| Formula | Space group | System | Functional | Remark | Result | lab value |
|---|---|---|---|---|---|---|
| zincblende cadmium(II) selenide | F4̄3m, no. 216 | - | PBE | - | volume 29.4 Å^3/atom | CdSe (P63mc): volume 28.05 Å³/atom (diffraction) |
| Sn₂SSe₃ | P3̄m1, no. 164 | biaxially strained by -3% in the (0001) plane | PBE+D3(BJ) | doubtful: the gap is so narrow that the bands may be inverted | direction-averaged hole mass mh (harmonic mean) 0.482 m_e | - |
| Sn₄S₅Se₃ | - | freestanding sheet, uniaxially strained in-plane by -1%, normal to a shortest lattice vector | LDA | doubtful | conduction band minimum below the vacuum level 5.37 eV | - |
| NbTi₂CN₂ | Amm2, no. 38 | - | PET-OMAD-S (machine-learned potential) | - | G_VRH 159.4 GPa; Young's modulus (Voigt–Reuss–Hill average) 396.1 GPa; polycrystalline Poisson's ratio ν (Hill average) 0.242; longitudinal wave velocity of the polycrystalline aggregate 8.577 km s⁻¹; polycrystalline shear wave velocity 5.003 km s⁻¹; θD from elastic constants 768.5 K | - |